AlYBa₂Se₅ in P-1; r2SCAN+rVV10; closest Al–Se contact distance: 2.34 angstrom; closest Y–Se contact distance: 2.80 angstrom; closest Ba–Se contact distance: 3.22 angstrom
La₂O₅C in Ama2; r²SCAN; E above hull: 23 meV atom⁻¹; E_coh: 6.74 eV per atom; density: 5.33 g cm⁻³
Ti₂ZrTe in Cmcm; r²SCAN; smallest titanium–titanium separation d_min: 2.82 angstrom; closest Ti–Te contact distance: 2.85 angstrom; closest Zr–Te contact distance: 2.92 angstrom
V5Fe in Cmmm; r²SCAN; worst-axis ρ0λ: 13.5 ×10⁻¹⁶ Ω m²; current spin polarisation P: 16 %
Li₂GeO₃ in C2/m; r²SCAN; average volume per atom: 8.4 Å^3/atom; vs observed: Li2GeO3 (Cmc21): volume = 10.66 Å³/atom (diffraction)
RuNiLa in Imma; r²SCAN; N(EF): 0.69 per eV per atom
GaAgI₃Br in P1; r2SCAN+rVV10; electron effective mass me* at 4° to [1−10]: 0.62 m₀; electron effective mass me* at 5° to [110]: 0.89 m₀; electron effective mass perpendicular to the ab plane: 1.5 m₀
Al₁₆Fe₃La₄ in P4/mmm; r²SCAN; closest Fe–Al contact distance: 2.48 angstrom; smallest aluminum–aluminum separation d_min: 2.60 angstrom; closest La–Al contact distance: 3.11 angstrom
WK₃Cl₂F₆ in P-3m1; r2SCAN+U; principal EFG component Vzz at the Cl site: 1.83 ×10²¹ V/m²; asymmetry parameter of the electric field gradient at Cl: 0.00; absolute value of eQV_zz/h at the chlorine nucleus: 3.62 MHz; highest Cl NQR frequency: 1.81 MHz; principal EFG component Vzz at the F site: 7.96 ×10²¹ V/m²; asymmetry parameter of the electric field gradient at F: 0.65
Rh₄ScSr₂Sb₃ in P-4m2; r²SCAN; 5p orbital population per Sb atom (occupied states): 3.7; occupied Sb 5p band center relative to the Fermi level: -3.68 eV
AuCu3-type Sn₃Th in Pm-3m; r²SCAN; electronic density of states N(EF) with SO coupling: 0.70 per eV per atom
Ag₂CaGe in Cmc2₁; r²SCAN; interband contribution to ε2 at 0.5 eV: 15; interband contribution to ε2 at 0.75 eV: 12; interband contribution to ε2 at 1 eV: 13; interband contribution to ε2 at 1.25 eV: 24; interband contribution to ε2 at 1.5 eV: 35; interband contribution to ε2 at 2 eV: 22
Ba2Zn5Si3 in P4mm; r²SCAN; interband contribution to ε2 at 3 eV: 18; interband contribution to ε2 at 5 eV: 6.5
Rh₇Ca₃B₂ in R-3m; r²SCAN; average Bader charge of Ca: 1.36 e; average Bader charge of Rh: -0.60 e; average Bader charge of B: 0.07 e
CdPoI in C2/m; r2SCAN+rVV10; hole DOS effective mass: 0.85 m₀; effective density of states for holes at room temperature: 2e+19 cm^-3; ΔE(VB1–VB2): 0.81 eV
Pd₄CaBa₂Ge₃ in P-4m2; r²SCAN; ΔHf: -0.70 eV per atom